LaPdIn2Si (Imm2)
functional: DFT-PBEsol
remark: without LO-TO splitting
highest Γ-point phonon frequency: 328 1/cm

CaGaAsO (P63mc, #186)
functional: DFT (r2SCAN)
lowest optical-branch frequency at the BZ center (negative for an imaginary mode): 57.00 1/cm

MgLu2SiO6 (I4/m, #87)
functional: r²SCAN+D3(BJ)-ATM
electron effective mass: 0.72 mₑ

CsAg2Cl3 (cesium silver chloride) (Immm, #71)
functional: hybrid DFT (HSE06)
calculated energy band gap: 3.13 eV

Sr2SCl2 (P-3m1)
functional: r²SCAN+D3(BJ)
V/N: 28.3 Å3/atom

ZrVRu2 (P4/mmm)
functional: DFT (LDA)
V/N: 14.7 Å3/atom

löllingite (FeAs2), pressure: 4 GPa
functional: DFT (r2SCAN)
θD from elastic constants: 558.2 K
expt.: FeAs2 (Pnnm) at ambient pressure: Debye temperature 510 K (single crystal, calorimetric, specific heat)

PbCd5Te3S3 (P1, #1)
functional: PBEsol+D3(BJ)
V/N: 29.5 Å3/atom

Eu4Sb2O (I4/mmm, #139)
functional: MACE-MPA-0 (machine-learned potential)
V/N: 29.0 Å3/atom

ordered In0.2Ga0.2Al0.6N (R3m, #160), biaxially strained by +3% in the (0001) plane
functional: DFT (r2SCAN)
V/N: 12.1 Å3/atom

ScAlO3 (scandium aluminum oxide) (R-3, #148)
functional: PET-OMat-S (machine-learned potential)
lowest optical-branch frequency at the BZ center (negative for an imaginary mode): 226.4 1/cm
isotropic average of the lattice thermal conductivity tensor at 300 K: 12.50 W m-1 K-1
lattice contribution to the thermal conductivity normal to the c axis at 300 K: 12.64 W m-1 K-1
c-axis lattice thermal conductivity at 300 K: 12.21 W m-1 K-1
κl,avg (300 K, no isotope scattering): 12.51 W m-1 K-1

intermetallic Nb6MoRh (Cmmm, #65)
functional: DFT (r2SCAN)
ρ(300 K): 11.8 μΩ·cm

Sc2InGaN4 (Cmmm)
functional: DFT-PBEsol
formation energy per atom: -0.99 eV atom⁻¹

Cs3AgBr2 (cesium silver bromide) (I4/mmm, #139)
functional: hybrid DFT (HSE06)
formation energy per atom: -1.26 eV atom⁻¹

intermetallic RuAl2 (Fddd, #70), pressure: 3 GPa
functional: hybrid DFT (HSE06)
calculated energy band gap: 0.60 eV
expt.: RuAl2 (Fddd) at ambient pressure: band gap 0.3 eV (polycrystal, 95% dense, Arrhenius fit of resistivity above 500 K)

ordered Ga0.75Al0.25As0.5Sb0.5 (P3m1, #156)
functional: r²SCAN+SOC
formation energy per atom: -0.34 eV atom⁻¹

ScAlF6 (Fm-3m), on the lattice of YAlF6
functional: r²SCAN+D3(BJ)
remark: without LO-TO splitting
highest Γ-point phonon frequency: 564 1/cm

intermetallic Zr4NiCu (I422, #97)
functional: hybrid DFT (HSE06)
remark: without LO-TO splitting
highest Γ-point phonon frequency: 216 1/cm

Pd3Pt5B4 (palladium platinum boride) (Cm, #8)
functional: optPBE-vdW
formation energy per atom: -0.25 eV atom⁻¹

CdZnIn4O8 (R3m)
functional: DFT-PBEsol
remark: without LO-TO splitting
highest Γ-point phonon frequency: 612 1/cm

wolframite-type GaTaO4 (P2/c), -1.2% biaxial strain in the (001) plane
functional: MACE-MPA-0+D3(BJ) (machine-learned potential)
V/N: 10.6 Å3/atom

ordered HgSn0.5Ge0.5As2 (I-4, #82)
functional: DFT (LDA)
formation energy per atom: 0.01 eV atom⁻¹

intermetallic NbAl3 (P4/mmm, #123)
functional: DFT (r2SCAN)
N(E) within ~0.2 eV of EF: 0.418 states/eV per atom
Fermi velocity averaged over the Fermi surface: 5.986 10⁵ m/s
GH: 42.21 GPa
Young's modulus E in the Hill approximation: 112.8 GPa
elastic stiffness constant C11: 254.4 GPa
elastic stiffness constant C12: 61.37 GPa

ordered SnS0.2Se0.4Te0.4 (R3m, #160)
functional: DFT (r2SCAN)
lowest optical-branch frequency at the BZ center (negative for an imaginary mode): 25.90 1/cm